Calculated properties

formula; space group; theory; remark; average volume per atom [Å³ per atom]; lab value
ordered Ga0.5Al0.5N; #160; DFT (PBE); -; 11; -
Sn3C2Ge; P3m1; CHGNet 0.3.0 (machine-learned potential); doubtful: it relaxed to a cell whose proportions differ from the given one's by over 8%; 20; -
Bi4AsTe4Cl; #12; PBE+D3(BJ); -; 31; -
ilmenite CdSnO3; #148; MACE-MPA-0+D3(BJ) (machine-learned potential); -; 13; -
zinc-blende Sn0.5Ge0.5; -; SCAN; -; 29; -
AlB2-type LuB2; -; rev-vdW-DF2; -; 11; volume = 11.26 Å³/atom (diffraction)
In2CN; R-3m; DFT (PBE); -; 14; -
MgMnGe; P4/nmm; SevenNet-0 (machine-learned potential); -; 16; volume = 17.14 Å³/atom (diffraction)
CaTe2; Pa-3; SevenNet-0 (machine-learned potential); -; 36; -
Si3GeSn2; Cm; PET-OMAD-S (machine-learned potential); -; 25; -
rock-salt ZrN; #225; DFT (PBE); -; 12; volume = 11.99 Å³/atom (diffraction)
In3Ga3As2P3Sb; #6; PET-OMat-S (machine-learned potential); -; 26; -